Calculated properties

Within GFN1-xTB (tight binding), TiWSSe₃ [P3m1, #156] (remark: without LO-TO splitting) is found to have an ω_max(Γ) of 403 cm^-1.

Within PET-MAD-S 1.6 (machine-learned potential), SnSiO4 [Cmmm] (-1% biaxial strain in the (001) plane) (remark: without LO-TO splitting) is found to have an ω_max(Γ) of 873 cm^-1.

Within MACE-MPA-0 (machine-learned potential), VTaC₂ [P6̄, #174] (remark: without LO-TO splitting) is found to have an ω_max(Γ) of 718 cm^-1.

Sn2CdSeTe2 [P21/m] was studied in PET-OMat-S (machine-learned potential) (remark: without LO-TO splitting), where its ω_max(Γ) equals 138 cm^-1.

Within DFT (PBE), MoLaGe₃ [P6₃/mmc, #194] (remark: without LO-TO splitting) is found to have an ω_max(Γ) of 266 cm^-1.

zirconium(III) nitride [P6₃/mmc, #194] (biaxially strained by -1.5% in the (112̄0) plane) was studied in DFT (PBEsol) (remark: without LO-TO splitting), where its ω_max(Γ) equals 672 cm^-1.

Within DFT (PBE), InScY₂N₄ [I4/mmm, #139] (remark: without LO-TO splitting) is found to have an ω_max(Γ) of 502 cm^-1.

Nb₂CN [R3̄m, #166] (ε = +1.6% along [0001], all other strain components zero) was studied in DFT (PBE) (remark: without LO-TO splitting), where its ω_max(Γ) equals 662 cm^-1.

Within EAM (force field), hexagonal close-packed palladium (biaxially strained by +1% in the (101̄0) plane) (remark: without LO-TO splitting) is found to have an ω_max(Γ) of 196 cm^-1.

Al₈Mn₄Ta [I4/mmm, #139] was studied in MACE-MPA-0 (machine-learned potential) (remark: without LO-TO splitting), where its ω_max(Γ) equals 353 cm^-1.

TaZrCSi [R3m, #160] was studied in MACE-MPA-0 (machine-learned potential) (remark: without LO-TO splitting), where its ω_max(Γ) equals 438 cm^-1.

Within DFT-LDA, NbZrN₂ [P6̄m2, #187] (+4.5% uniaxial strain parallel to [112̄0]) (remark: without LO-TO splitting) is found to have an ω_max(Γ) of 660 cm^-1.

Zn₃Ag₃Ge₂ [Pmm2, #25] was studied in PET-OMat-S (machine-learned potential) (remark: without LO-TO splitting), where its ω_max(Γ) equals 166 cm^-1.

δ-CuTi [P4/mmm, #123] (+2.4% uniaxial strain parallel to [100]) was studied in PET-OMat-S (machine-learned potential) (remark: without LO-TO splitting), where its ω_max(Γ) equals 217 cm^-1.

Within PBE+U, Ti₂GeO₆ [C2, #5] (remark: without LO-TO splitting) is found to have an ω_max(Γ) of 898 cm^-1.

In experiments on unstrained MoS2 (P63/mmc), the highest zone-centre phonon is 470 cm⁻¹ (300 K, infrared reflectivity). Within GFN1-xTB (tight binding), 3R-moly disulfide [R3m, #160] (biaxially strained by +0.75% in the (0001) plane) (remark: doubtful: it relaxed to a cell whose proportions differ from the given one's by over 8%; without LO-TO splitting) is found to have an ω_max(Γ) of 398 cm^-1.

Within SevenNet-l3i5 (machine-learned potential), Ga₆As₂PSb₃ [P31m, #157] (remark: without LO-TO splitting) is found to have an ω_max(Γ) of 319 cm^-1.

NiScInO₄ [I4mm, #107] was studied in MACE-MPA-0 (machine-learned potential) (remark: without LO-TO splitting), where its ω_max(Γ) equals 705 cm^-1.

PbBr2 [Cmce] (-1% biaxial strain in the (001) plane) was studied in rev-vdW-DF2 (remark: without LO-TO splitting), where its ω_max(Γ) equals 148 cm^-1.

KNaH2 [P4/mmm] (+4.5% shear strain between [110] and [001]) was studied in BLYP+D3(BJ) (remark: without LO-TO splitting), where its ω_max(Γ) equals 914 cm^-1.

Within Stillinger-Weber (force field), Zn₃S₂Se [P3m1, #156] (under 6 GPa) (remark: without LO-TO splitting) is found to have an ω_max(Γ) of 489 cm^-1.

Hg2Zn2S3Se [P3m1] was studied in PET-OMat-S (machine-learned potential) (remark: without LO-TO splitting), where its ω_max(Γ) equals 312 cm^-1.

Within CHGNet 0.3.0 (machine-learned potential), CsCl-type LaHg [Pm-3m] (-1.5% biaxial strain in the (001) plane) (remark: without LO-TO splitting) is found to have an ω_max(Γ) of 67 cm^-1.

Within PET-MAD-S 1.6 (machine-learned potential), a sheet of Sb2Te3 (-0.5% biaxial strain in its plane) (remark: without LO-TO splitting) is found to have an ω_max(Γ) of 181 cm^-1.

GaIn₃As₄ [R3m, #160] (+1.6% biaxial (0001) strain at constant perpendicular cell length) was studied in MACE-MPA-0 (machine-learned potential) (remark: without LO-TO splitting), where its ω_max(Γ) equals 224 cm^-1.

GaInSeTe [R3m, #160] (biaxially strained by +1% in the (0001) plane) was studied in PBE+D4 (remark: without LO-TO splitting), where its ω_max(Γ) equals 252 cm^-1.

In the lab, unstrained InP (zinc blende, F-43m) shows a highest zone-centre phonon of 302 cm⁻¹ (confocal micro-Raman). indium monophosphide (+1.2% shear deformation between [110] and [001]) was studied in DFT (PBE) (remark: without LO-TO splitting), where its ω_max(Γ) equals 285 cm^-1.

Heusler SnAg₂Li was studied in DFT (PBE) (remark: without LO-TO splitting), where its ω_max(Γ) equals 262 cm^-1.

Al₄As₃Sb [Pmm2, #25] (biaxially strained by -1.6% in the (100) plane) was studied in GFN1-xTB (tight binding) (remark: without LO-TO splitting), where its ω_max(Γ) equals 373 cm^-1.

SnGeO2 [P4/nmm] (+3% biaxial strain in the (001) plane) was studied in rev-vdW-DF2 (remark: without LO-TO splitting), where its ω_max(Γ) equals 493 cm^-1.

InAuO [Cmme] was studied in SevenNet-l3i5 (machine-learned potential) (remark: doubtful: it relaxed to a cell whose proportions differ from the given one's by over 8%; without LO-TO splitting), where its ω_max(Γ) equals 528 cm^-1.

Within MACE-MPA-0 (machine-learned potential), AgNa₃O [Pm3̄m, #221] (biaxially strained by -2.4% in the (001) plane) (remark: without LO-TO splitting) is found to have an ω_max(Γ) of 327 cm^-1.